Computed values

At the hybrid DFT (HSE06) level, CaTiS3 (space group I4/mcm) shows a cell volume per atom of 20.0 Å^3/atom.
According to DFT (PBEsol), a substitutional vanadium impurity at the chromium site in CrRh3 (space group Pm-3m) (1 out of 8) has a density of states within about 0.4 eV of the Fermi energy of 0.986 states/eV per atom, a DOS spin polarization near EF of 32.07 %, a net spin magnetisation per cell of 8.555 μ_B and a largest local magnetic moment (spin contribution) of 1.784 μ_B.
According to DFT (PBEsol), a neutral iridium vacancy defect (Vac_Ir) (site 2 of 3) in W4Ir5Zn (space group P4/mmm) (calculated in a cell of 40 atoms) has a density of states within about 0.4 eV of the Fermi energy of 0.518 states/eV per atom.
At the mBEEF level, a (010) film of Co5NiGa6 (about 12 Å thick ({110} on the underlying cubic axes), with Fe for the outermost Co) shows a total magnetic moment per atom of 0.58 μ_B/atom.
According to AM05, a substitutional bromine impurity at the selenium site (Br_Se) (next to 3 Mg and 3 Pb) in MgPbSe2 (space group C2/m) (1 out of 16) (remark: doubtful: it includes the strain energy of another functional's geometry) has a substitutional energy of 0.46 eV.
At the r2SCAN+SOC level, the (110) surface plane of HgTl (space group Pm-3m) (13.3-Å-thick slab) shows a workfunction of 3.79 eV.
At the DFT (PBEsol) level, the (010) surface plane of TaNiP (space group Pnma) (7.1-Å-thick slab) shows a density of states within about 0.2 eV of the Fermi energy of 0.623 states/eV per atom.
At the DFT (r2SCAN) level, a substitutional chlorine impurity at the oxygen site (Cl_O) in Sr4IrO6 (space group R-3c) (8.33% Cl substitution) shows an a-axis length of 9.897 Å, a cell length c of 12.21 Å, an average distance from the dopant atom to the nearest neighboring atom of 2.422 Å and a ΔV_atom/V_atom of 4.839 %.
According to PBEsol+SOC, the (110) surface plane of Co2PtNiAl2 (space group P4mm) (3.9-Å-thick slab) (remark: doubtful) has a workfunction of 4.86 eV.
According to DFT (r2SCAN), Gd2ZrO5 (space group Cmcm) has a direction-averaged hole mass mh (harmonic mean) of 1.610 m_0 and a largest local magnetic moment (spin contribution) of 6.749 μ_B.
At the hybrid DFT (HSE06) level, Mo3WRu10Cu2 (space group Imm2) shows a cell volume per atom of 13.6 Å^3/atom.
According to DFT (PBEsol), Au substituting for Co in L12 TiCo3 (space group Pm-3m) (1 in 24) (remark: doubtful) has a substitutional energy of 0.06 eV.
At the hybrid DFT (HSE06) level, Ni4Au2Sn7 (space group C2/m) shows a density of states within about 0.4 eV of the Fermi energy of 0.284 states/eV per atom.
According to DFT-LDA, the (100) surface plane of Pt2AuGa2 (space group P4/mbm) (3.7-Å-thick slab) has a density of states within about 0.2 eV of the Fermi energy of 0.441 states/eV per atom.
According to PBEsol+DMFT, the (110) surface plane of Mn2Ag2AsS6 (space group C2/m) (10.1-Å-thick slab) (remark: not the ground state) has a calculated energy band gap of 0.00 eV.
At the SOGGA level, the (010) surface plane of Mg2GaGe (space group P21/m) (6.0-Å-thick slab) shows a density of states within about 0.2 eV of the Fermi energy of 0.322 states/eV per atom.
According to B3PW91, PtSe (space group P42/m) has a calculated largest energy gap near the Fermi level of 1.234 eV and a calculated energy separation between the highest filled and lowest empty states of 1.234 eV.
According to DFT (r2SCAN), Ti2GaC (space group R-3m) has a density of states within about 0.2 eV of the Fermi energy of 0.314 states/eV per atom and a mean Fermi velocity ⟨vF⟩ of 4.697 10⁵ m/s.
According to MACE-MPA-0 (machine-learned potential), a neutral Ti-on-Pd antisite in Ti6PdIn (space group Pm-3) (32-atom cell, from the pure elements) has an E_f of 1.93 eV.
At the DFT (PBEsol) level, a neutral Y vacancy (site 1 of 2) in Y2Sc3InN6 (space group Pmm2) (24-atom cell) (remark: doubtful: the moment doesn't fit the electron count, so bands are partly filled on this k-mesh) shows a net spin magnetisation per cell of 0.892 μ_B and a largest local magnetic moment (spin contribution) of 0.125 μ_B.
At the DFT-LDA level, Ba4Si5Ge3 (space group R3) (remark: doubtful: it includes the strain energy of another functional's geometry) shows an energy relative to the composition-weighted average of BaSi2 and BaGe2 in their P4332 forms of 9.02 meV per atom.
According to DFT (PBEsol), La2GaSi5 (space group Amm2) has a density of states within about 0.4 eV of the Fermi energy of 0.435 states/eV per atom and a highest phonon frequency at q = 0 for the cell used in the calculation of 366.5 1/cm.
At the DFT (r2SCAN) level, the (101) surface plane of tetragonal dichromium boride (9.8-Å-thick slab) shows a surface formation energy of 3.68 J m⁻².
At the DFT (r2SCAN) level, IrNi3Pd2 (space group Amm2) shows a cell volume per atom of 13.0 Å^3/atom.
At the AM05 level, the (110) surface plane of HfTi4N5 (space group I4/mmm) (8.6-Å-thick slab) (remark: doubtful: it includes the strain energy of another functional's geometry) shows a surface formation energy of 1.54 J m⁻².
According to optB88-vdW, a neutral La vacancy (next to 1 In and 5 Te) in La5InTe4 (space group I4/m) (30-atom cell) has a density of states within about 0.4 eV of the Fermi energy of 0.484 states/eV per atom.
According to optB88-vdW, the (100) surface plane of Nb5In2 (space group C2/m) (14.9-Å-thick slab) has a density of states within about 0.2 eV of the Fermi energy of 0.832 states/eV per atom.
At the DFT (PBEsol) level, a neutral iron-on-zinc antisite (Fe_Zn) in MnFe2ZnN (space group P4/mmm) (relative to the pure elements, supercell of 30 atoms) shows an E_f of 0.91 eV.
According to DFT (PBEsol), the (11-20) surface plane of Hf2PSe (space group R3m) (5.4-Å-thick slab) has a surface formation energy of 1.40 J m⁻².
At the DFT (r2SCAN) level, FeCoPt (space group Imm2) shows a calculated energy band gap of 0.00 eV.
According to PBEsol+DMFT, RbKMoCl4Br2 (space group C2) has a largest lasting magnetic moment of any d shell in the paramagnetic regime of 1.864 μ_B and a largest instantaneous d-electron local moment of 2.275 μ_B.
According to hybrid DFT (HSE06), calcium pyrotantalate (Ca2Ta2O7) (space group C2/m) has a cell volume per atom of 16.1 Å^3/atom. Experiment gives Ca2Ta2O7 (Fd-3m) a volume of 12.67 Å³/atom (diffraction).